Calculated properties

- BaSrLaRuO₆ [R3]: MACE-MPA-0 (machine-learned potential) average volume per atom 15.7 Å3/atom
- ScAuSi [P-62m]: PET-OMAD-S (machine-learned potential) average volume per atom 17.0 Å3/atom [experimental value: ScAuSi (P-6m2): volume 17.42 Å³/atom (diffraction)]
- aluminium arsenide: r²SCAN average volume per atom 22.9 Å3/atom [experimental value: volume 22.67 Å³/atom (diffraction)]
- TiCu6Ni [Pmm2]: LDA average volume per atom 11.5 Å3/atom
- anatase-type zirconium oxide: PBE average volume per atom 14.6 Å3/atom [experimental value: ZrO2 (P21/c): volume 11.72 Å³/atom (diffraction)]
- Cd2Zn4S3Se3 [Cm]: Stillinger-Weber (force field) average volume per atom 22.9 Å3/atom
- orthorhombic tridymite (SiO2) [C2221]: MACE-MPA-0 (machine-learned potential) average volume per atom 15.8 Å3/atom [experimental value: volume 15.08 Å³/atom (diffraction)]
- Co₂Ni₂As₃P [Pmm2]: PBE average volume per atom 13.7 Å3/atom
- Hf3GeO8 [C2/m]: PBE average volume per atom 12.1 Å3/atom
- Mg₂SnZn₃S₃Se₃ [P31m]: PET-OMat-S (machine-learned potential) average volume per atom 24.8 Å3/atom
- Mo [Im-3m]: optB88-vdW average volume per atom 15.8 Å3/atom [experimental value: volume 15.59 Å³/atom (diffraction)]
- cuprite (dicopper oxide): rigid-ion Morse (force field) average volume per atom 13.0 Å3/atom [experimental value: volume 12.97 Å³/atom (diffraction)]